compound  space group  system  theory  remark  result  observed
VReTe4  P-6m2, no. 187  under 0.5 GPa pressure  r2SCAN+rVV10  -  mean density of states in a window of roughly ±0.2 eV centred on EF 0.435 states/eV per atom; spin polarization ratio near the Fermi energy 79.12 %; largest atomic spin magnetic moment 1.482 μ_B  -
CdZn5O6  Cm, no. 8  -  DFT-PBE  -  theoretical density 5.653 g/cc; average distance from each atom to its closest neighbor 2.018 Å; lattice parameter a 12.27 Å; lattice parameter b 3.335 Å; c-axis lattice parameter 7.948 Å; conventional unit cell angle β 104.8 deg  -
Mo3WS8  Imm2  +1% biaxial strain in the (010) plane  DFT (LDA)  -  atomic volume 17 Å3/atom  -
SiGe  P-3m1, no. 164  in the SiSn lattice  DFT-PBE  -  lowest optical phonon frequency at Γ (imaginary shown as negative) 91.44 cm⁻¹  -
zincblende indium phosphide  -  -3% isotropic strain within the (001) plane  RPBE  without LO-TO splitting  maximum zone-center phonon frequency (no LO-TO splitting) 289 cm⁻¹  unstrained InP (zinc blende (B3), F-43m): highest zone-centre phonon 306.9 cm⁻¹ (confocal micro-Raman)
Sr3HfTiO7  I4mm  -1% biaxial strain in the (110) plane  DFT-r2SCAN  -  direction-averaged hole mass mh (harmonic mean) 1.437 m₀; energy difference ΔE with respect to the unstrained lattice 2.807 meV per atom; half-trace of the in-plane stress tensor (compression negative) -3.075 GPa  -
SnSiO4  F-43m, no. 216  -  PBE+U  -  polycrystalline shear modulus in the Voigt-Reuss-Hill approximation 21.85 GPa; Young's modulus (Voigt–Reuss–Hill average) 61.29 GPa; stiffness matrix element C11 119.5 GPa; stiffness matrix element C12 97.41 GPa; stiffness matrix element C44 34.46 GPa  -
LiCrMn3O8  R3m, no. 160  -  PBE+U  -  computed E_CBM − E_VBM over the mesh k-points only (may exceed the true Eg, taken as 0 if below 0.1 eV) 1.43 eV  -
Al4Se3S  P3m1, no. 156  -  PBE+D3(BJ)  -  direction-averaged hole mass mh (harmonic mean) 0.460 m₀; polycrystalline shear modulus in the Voigt-Reuss-Hill approximation 19.06 GPa; Young's modulus (Voigt–Reuss–Hill average) 47.59 GPa; stiffness matrix element C11 97.40 GPa; stiffness matrix element C12 26.32 GPa  -
V3Se4  C2/m, no. 12  -  DFT-r2SCAN  -  total magnetic moment per atom 0.3 μ_B/atom  -
Mg2Cu  Fddd  -  DFT-PBEsol  -  mean density of states in a window of roughly ±0.4 eV centred on EF 0.335 states/eV per atom  -
La3FeAl2O9  P4/mmm, no. 123  -1.2% isotropic strain within the (001) plane  PET-OMat-S (machine-learned potential)  -  energy difference ΔE with respect to the unstrained lattice 3.592 meV per atom; half-trace of the in-plane stress tensor (compression negative) -4.446 GPa  -